DFT results

When substitutional S on the Ni site (SNi) (site 1 of 2) in rhombohedral Ni4BaO8 (space group R-3m, no. 166) (site fraction 1/8) is calculated with hybrid DFT (HSE06) (remark: doubtful: the cells may be in different spin or electronic states, so their differences needn't come from the stated change), the largest spin moment on one atom is 1.730 μB.
We ran DFT (PBEsol) on LiMnCl3 (space group R-3) and found that its largest spin moment on one atom is 4.417 μB.
When substitutional Fe on the Re site (FeRe) in rhombohedral AgReF6 (space group R-3, no. 148) (site fraction 1/4) is calculated with DFT (r2SCAN) (remark: doubtful: two programs disagree under PBEsol), the largest spin moment on one atom is 3.908 μB.
We ran r²SCAN+rVV10 on rhombohedral NiHg2TeO6 (space group R-3, no. 148) (remark: not the ground state) and found that its largest spin moment on one atom is 1.701 μB.
We ran r²SCAN+rVV10 on CaCoS2O8 (space group C2/m) and found that its largest spin moment on one atom is 2.655 μB.
We ran DFT (PBEsol) on a neutral O interstitial defect (O_i) in monoclinic CdK2N12 (space group C2/m, no. 12) (simulation box of 45 atoms) (remark: doubtful) and found that its largest spin moment on one atom is 0.582 μB.
We ran DFT (PBEsol) on tetragonal Cr4ZnMnS8 (space group I-4m2, no. 119) and found that its largest spin moment on one atom is 3.729 μB.
We ran r²SCAN+rVV10 on monoclinic H2FePO5 (space group C2/c, no. 15) (remark: not the ground state) and found that its largest spin moment on one atom is 4.068 μB.
We ran DFT (PBEsol) on a (110) slab of monoclinic GaZnFe4 (space group C2/m, no. 12) (3.5 Å thick film) (remark: doubtful: the result may have an error that comes from the set-up or the analysis) and found that its largest spin moment on one atom is 2.492 μB.
When Sr4IrRuO8 (space group Cmmm) is calculated with hybrid DFT (HSE06), the largest spin moment on one atom is 1.511 μB.
We ran r²SCAN+rVV10 on wolframite-type MoNiO4 (space group P2/c, no. 13) (remark: not the ground state) and found that its largest spin moment on one atom is 1.649 μB. As measured, MoNiO4 (C2/m) has an ordered moment of 1.62 μB (for Ni, 1.5 K, neutron powder diffraction).
We ran hybrid DFT (HSE06) on N substituting for O in SrHOBr (space group P63mc) (1 in 8) (remark: doubtful: differences from other cells or methods may come from unequal k-meshes, smearings or other settings) and found that its largest spin moment on one atom is 0.587 μB.
When tetragonal Fe3O4 (space group I41/amd, no. 141) is calculated with HSE03, the largest spin moment on one atom is 4.139 μB. As measured, Fe3O4 (Fd-3m) has an ordered moment of 3.82 μB (for Fe, A site, polarized neutron diffraction).
We ran LDA+U on cubic NbCrBa2O6 (space group Fm-3m, no. 225) (remark: not the ground state) and found that its largest spin moment on one atom is 2.795 μB.
We ran hybrid DFT (HSE06) on the (100) surface of Ni4ZnO5 (space group C2/m) (8.5 Å film) (remark: not the ground state) and found that its largest spin moment on one atom is 1.503 μB.
When monoclinic CoLi2GeS4 (space group Pc, no. 7) is calculated with AK13, the largest spin moment on one atom is 2.474 μB.